AM05 gives tetragonal MnCo2Pd [P4mm] a volume per atom of 12 Å3/atom.
HSE predicts that BaZn2PtAu [I4mm] has a volume per atom of 22 Å3/atom.
HSE gives orthorhombic WO3 [Pnma] (remark: doubtful) a volume per atom of 14 Å3/atom. When WO3 (P21/c) is measured, the volume is 13.24 Å³/atom (diffraction).
MACE-MPA-0 (machine-learned potential) predicts that tetragonal Zr2Si3C4Ge [I-4m2] has a volume per atom of 14 Å3/atom.
HSE gives monoclinic Ni4InSb [C2/m] a volume per atom of 14 Å3/atom.
GGA-PBEsol gives trigonal ZrTiMoN3 [P312] a volume per atom of 10 Å3/atom.
PBEsol+D3(BJ) gives Ag2InGaTe4 [I-4] a volume per atom of 30 Å3/atom.
PET-MAD-S 1.6 (machine-learned potential) gives rhombohedral MgPb3SeTe3 [R3m] a volume per atom of 41 Å3/atom.
GGA-PBEsol gives monoclinic ZnHg2O3 [Cc] a volume per atom of 15 Å3/atom.
BEEF-vdW gives tetragonal Nb2IrPt5 [I4/mmm] a volume per atom of 16 Å3/atom.
r²SCAN predicts that tetragonal Rh2CuSn [P4/mmm] has a volume per atom of 15 Å3/atom. Measurements on Rh2CuSn (Fm-3m) find a volume of 14.51 Å³/atom (diffraction).
GGA-PBEsol predicts that tetragonal V7Pt [I4/mmm] has a volume per atom of 13 Å3/atom.
MACE-MPA-0 (machine-learned potential) gives MgHg3SeSTe2 [Pm] a volume per atom of 32 Å3/atom.
SCAN gives tetragonal ScAlN2 [P4/mmm] ((001) biaxial strain, ε = +1.2%) a volume per atom of 10 Å3/atom.
MACE-MPA-0 (machine-learned potential) predicts that tetragonal HfMo3N4 [I4/mmm] has a volume per atom of 11 Å3/atom.
PET-OMat-S (machine-learned potential) gives trigonal Al4B2As3Sb3 [P3m1] a volume per atom of 24 Å3/atom.